Simulation summary

Compound, Space group, Functional, Volume [Å³/atom], lab value
hexagonal Ce7Ni3, "P6_3mc, no. 186", HSE, 28, -
AuGa2, Fm-3m, SCAN, 18, volume 18.57 Å³/atom (diffraction)
sigma-Ta2Al, P42/mnm, OFR2, 17, -
cubic Yb (ytterbium), "Fm-3m, no. 225", r2SCAN+D4, 35, Yb (P63/mmc): volume 41.63 Å³/atom (diffraction)
rhombohedral cesium tribromogermanate, "R3m, no. 160", rev-vdW-DF2, 35, -
chalcopyrite silver aluminium diselenide, -, SCAN, 24, volume 23.83 Å³/atom (diffraction)
orthorhombic Ba2SmInTe5, "Cmc2_1, no. 36", PBE0, 37, "volume 35.76 Å³/atom (153 K, diffraction)"
AuI, P42/ncm, r²SCAN, 35, volume 32.48 Å³/atom (diffraction)
cubic ScNi2, "Fd-3m, no. 227", r²SCAN, 13, volume 13.72 Å³/atom (diffraction)
D022 tantalum trialuminide, -, revTPSS, 16, "volume 15.75 Å³/atom (293 K, diffraction)"
hexagonal YNiAl, "P-62m, no. 189", r2SCAN+D3, 18, -
L12 LaPd3, Pm-3m, r²SCAN, 19, volume 18.98 Å³/atom (diffraction)
hexagonal Hg3AsS4Cl, "P6_3mc, no. 186", AM05, 26, -
beta-lithium metagallate, -, LAK, 11, volume 10.75 Å³/atom (diffraction)
orthorhombic Cd4P2I3, "Pbca, no. 61", DFT-LDA, 27, volume 28.83 Å³/atom (diffraction)
YAB (YAl3(BO3)4), R32, vdW-DF2, 10, volume 9.02 Å³/atom (diffraction)
orthorhombic GdSi (gadolinium monosilicide), "Pnma, no. 62", LAK, 23, volume 22.12 Å³/atom (diffraction)
cubic ZrB12 (zirconium dodecaboride), "Fm-3m, no. 225", revPBE+D3, 8, "volume 7.81 Å³/atom (140 K, diffraction)"
rock salt calcium monoselenide, "Fm-3m, no. 225", vdW-DF3-opt2, 26, -
Li2In2SiS6, Cc, r²SCAN, 22, "volume 21.87 Å³/atom (296 K, diffraction)"
trigonal CaMg2Bi2, "P-3m1, no. 164", r2SCAN0, 30, "volume 29.57 Å³/atom (173 K, diffraction)"
orthorhombic NaGe3P3, "Pmc2_1, no. 26", r2SCAN0, 23, "volume 22.51 Å³/atom (93 K, diffraction)"
monoclinic Ba(IO3)2·H2O, "C2/c, no. 15", vdW-DF3-opt2, 15, volume 14.91 Å³/atom (diffraction)
skutterudite CeFe4P12, -, r2SCAN0, 14, -